## Sr2LaTaO6 (R-3), on the lattice of Ca2LaTaO6
DD-r2SCANH results
calculated direct band gap: 6.559 eV

## C8H8I4 (P21/c), +2% uniaxial strain along [010]
DSH results
calculated direct band gap: 4.653 eV

## Sr3CaZr4O12 (P-42m)
CAM-B3LYP results
calculated direct band gap: 8.561 eV

## hexagonal LiS (P6₃/mmc)
PBEsol+D3(BJ) results
calculated direct band gap: 0.995 eV

## monoclinic ordered Sn₀.₂Ge₀.₈Te (Cm), -2% uniaxial strain parallel to [100]
mBJ results
calculated direct band gap: 0.421 eV

## RbAuF6 (R-3m)
HSE06 results
remark: doubtful: two programs disagree under PBEsol
calculated direct band gap: 4.529 eV
directionally averaged hole effective mass (harmonic mean): 4.365 m0

## monoclinic MgCu₂SiSSe₃ (Cm), (001) in-plane biaxial strain of -1.6%
r2SCAN results
calculated direct band gap: 1.502 eV

## cubic Pb₃CdTe₄ (P4̄3m), keeping the Pb₃ZnTe₄ lattice
LAK results
calculated direct band gap: 0.943 eV

## tetragonal NaBSe₂ (I4̄2d)
M08-HX results
calculated direct band gap: 5.393 eV

## rhombohedral ZnAs₂Te (R3m)
LDA results
calculated direct band gap: 0.667 eV

## tetragonal Rb₂TeCl₄Br₂ (I4/mmm), -1.6% uniaxial strain parallel to [110]
RS-DDH results
calculated direct band gap: 4.216 eV

## orthorhombic SrSn₃Ti₄O₁₂ (Amm2), -1.5% uniaxial strain parallel to [010]
HSE06 results
calculated direct band gap: 2.403 eV

## face-centered cubic Ar, at a pressure of 3 GPa
HSE06+D3 results
calculated direct band gap: 10.75 eV
experimental value: Ar (Fm-3m) at ambient pressure: optical gap 12.06 eV (n=1 exciton in vacuum-ultraviolet absorption)

## triclinic Ag₄In₄Se₅S₃ (P1), (001) in-plane biaxial strain of -1%
HSE06 results
calculated direct band gap: 1.350 eV
strain energy: 1.184 meV per atom
average in-plane stress (σxx + σyy)/2 (tensile > 0): -0.682 GPa

## rhombohedral LaFCl₂ (R3m), uniaxial strain ∥ [11̄00]: +1.5%, transverse dimensions constant
HSE06+D3 results
remark: doubtful: two programs disagree under rev-vdW-DF2
calculated direct band gap: 6.180 eV

## monoclinic KTlO (C2/m), uniaxial strain ∥ [100]: +1.6%, transverse dimensions constant
PBEsol results
calculated direct band gap: 1.691 eV

## SnSe2 (R-3m)
LDA results
calculated direct band gap: 0.574 eV
experimental value: SnSe2 (CdI2 type (C6), P-3m1): smallest direct gap 1.62 eV (direct transition, optical absorption)

## Ba2Al2O5 (P4/mmm), at 10 GPa
HSE06 results
calculated direct band gap: 2.658 eV

## monoclinic HfS₃ (P2₁/m), -3% uniaxial strain parallel to [100]
SCAN0 results
calculated direct band gap: 2.957 eV
experimental value: HfS3 (monoclinic ZrSe3-type, P21/m): smallest direct gap 2.3 eV (nanostructure, UV-vis-NIR absorption)

## monoclinic PNO₂F₆ (C2/m), at a pressure of 1 GPa
HSE06+D3 results
calculated direct band gap: 5.867 eV

## monoclinic MgSnSi₂O₇ (C2), keeping the MgTiSi₂O₇ lattice
r2SCAN results
calculated direct band gap: 4.767 eV

## monoclinic MgCdZn₄Se₆ (Cm), keeping the MgCdZn₄S₆ lattice
HSE06 results
calculated direct band gap: 3.008 eV

## scheelite-type ScVO₄ (I4₁/a)
SCAN+rVV10 results
calculated direct band gap: 2.717 eV
experimental value: ScVO4 (I41/amd): optical gap 3.49 eV (77 K, lowest band of the luminescence excitation spectrum)

## Sb4TeSe3Cl4 (P3m1), -2.4% biaxial strain in the (0001) plane, other dimensions held
r2SCAN+D3(BJ) results
calculated direct band gap: 1.208 eV